Computed values

Calculations on an O4 Si1 Th1(110) slab (space group I4$_{1}$/amd) (10.1 Å film) with HSE yield an E$_{vac}$ − E$_{VBM}$ of 8.08 eV. Calculations on a nanosheet of Mo1 O6 W1 (space group Pmc2$_{1}$) (1 layer) with r2SCAN+rVV10 (remark: doubtful) yield an E$_{vac}$ − E$_{VBM}$ of 9.13 eV. Calculations on a beta-Ge$_{3}$N$_{4}$(0001) slab (space group P6$_{3}$/m) (4.6 Å film) with HSE06@PBE yield an E$_{vac}$ − E$_{VBM}$ of 6.91 eV. Calculations on a nanosheet of In4 S1 Se3 (space group C2/m) (2 layers) with HSE06@PBE yield an E$_{vac}$ − E$_{VBM}$ of 6.20 eV. Calculations on a film, in (110) orientation, of O1 Zn1 (about 10 Å thick) with GGA-PBE yield an E$_{vac}$ − E$_{VBM}$ of 5.99 eV. Calculations on a nanosheet of orthorhombic GeS (space group Pnma) (3 layers) with DFT-LDA yield an E$_{vac}$ − E$_{VBM}$ of 5.10 eV. Measurements on GeS (orthorhombic layered, Pnma) find an ionisation energy of 5.74 eV (XPS). With PBE+D3(BJ), we obtain for the (010) surface of GaAl3As3Sb (space group Cm) (6.1 Å film) an E$_{vac}$ − E$_{VBM}$ of 5.16 eV. With r²SCAN, we obtain for a Cs2 O1(11-20) slab (space group R-3m) (4.3 Å film) an E$_{vac}$ − E$_{VBM}$ of 1.96 eV. With GGA-PBE, we obtain for the (010) surface of InGa4AlN6 (space group Cm) (14.7 Å film) an E$_{vac}$ − E$_{VBM}$ of 6.01 eV. Calculations on an α-Ga$_{2}$O$_{3}$(0001) slab (space group R-3c) (4.5 Å film) with PBEsol+D3 yield an E$_{vac}$ − E$_{VBM}$ of 6.09 eV. Calculations on a nanosheet of Hf1 Se4 Zr1 (space group P2$_{1}$/m) (2 layers) with HSE06@PBE (remark: doubtful: the step to a band edge, which was taken from another method's bands, may not hold here) yield an E$_{vac}$ − E$_{VBM}$ of 5.88 eV. Calculations on a nanosheet of In1 S3 Sb3 Te3 with HSE06@PBE (remark: doubtful) yield an E$_{vac}$ − E$_{VBM}$ of 5.72 eV. Calculations on a nanosheet of Bi1 I6 Sb1 (space group R3) (2 layers) with PBE+D3 yield an E$_{vac}$ − E$_{VBM}$ of 6.14 eV. Calculations on the (001) surface of rock-salt PbTe (space group Fm-3m) (16.1 Å film) with HSE06@PBE yield an E$_{vac}$ − E$_{VBM}$ of 4.82 eV. When PbTe (Fm-3m) is measured, the ionisation energy is 5 eV (photoemission threshold). Calculations on a sheet of Hf2ZrS2Se4 (space group Cm) (1 layer) with TPSS yield an E$_{vac}$ − E$_{VBM}$ of 5.86 eV. Calculations on a zinc-blende AlP(110) slab (17.4 Å film) with GGA-PBEsol yield an E$_{vac}$ − E$_{VBM}$ of 5.72 eV.